* ZrPtS$_{2}$Se$_{2}$ (No. 156), on the lattice of TiPtS2Se2: QSGW theoretical E$_{g}$^dir 1.738 eV
* MgHfN$_{2}$ (No. 141), +1.2% uniaxial strain along [100]: HSE06 theoretical E$_{g}$^dir 1.767 eV
* GeBi$_{2}$Te$_{4}$ (No. 166), -0.75% uniaxial strain along [1-100]: r²SCAN+rVV10 theoretical E$_{g}$^dir 0.871 eV; vs experiment: unstrained GeBi2Te4 (R-3m): band gap 0.23 eV
* PbGe$_{2}$SeTe$_{2}$ (No. 156): r²SCAN50 (remark: doubtful: the k-mesh, or the interpolation on it, may be too coarse) theoretical E$_{g}$^dir 2.244 eV
* WSTe (P-6m2): HISS theoretical E$_{g}$^dir 0.166 eV
* In3Ga2AlSb6 (Pmm2): mTASK theoretical E$_{g}$^dir 0.708 eV
* ordered Ga$_{0.25}$Al$_{0.75}$N (No. 166), -3% biaxial strain in the (0001) plane, other dimensions held: r²SCAN theoretical E$_{g}$^dir 5.037 eV; vs experiment: Ga0.25Al0.75N (alloy, wurtzite, P63mc): band gap 5.25 eV (film, 300 K, deep-UV photoluminescence)
* spinel ZnGa2O4 (Fd-3m), +3% uniaxial strain along [110], other dimensions held: B1WC theoretical E$_{g}$^dir 3.935 eV
* LiScPtSi (No. 216), +1% biaxial strain in the (001) plane: r²SCAN theoretical E$_{g}$^dir 1.723 eV
* PtS (No. 84), -4.5% uniaxial strain along [110], other dimensions held: TPSSh theoretical E$_{g}$^dir 1.072 eV; vs experiment: unstrained PtS (P42/mmc): optical gap 0.8 eV (298 K)
* ordered Mg$_{0.25}$Zn$_{0.75}$S$_{0.25}$Se$_{0.75}$ (No. 25): HSE06 theoretical E$_{g}$^dir 2.805 eV
* CdI2-type HfS$_{2}$: GW (G₀W₀@PBE) theoretical E$_{g}$^dir 2.948 eV
* RbMg$_{3}$ZnPAs$_{2}$ (No. 25): r²SCANh theoretical E$_{g}$^dir 2.021 eV
* K$_{3}$Nb$_{2}$BiO$_{9}$ (No. 164): HSE06 theoretical E$_{g}$^dir 3.167 eV
* MgZrIrIn (No. 216), -1.5% biaxial strain in the (001) plane: LAK theoretical E$_{g}$^dir 1.551 eV
* La$_{2}$Zn$_{2}$AsSbO$_{2}$ (No. 99), +0.8% biaxial strain in the (001) plane: PBEsol (remark: doubtful: the gap is so narrow that the bands may be crossed or inverted) theoretical E$_{g}$^dir 0.034 eV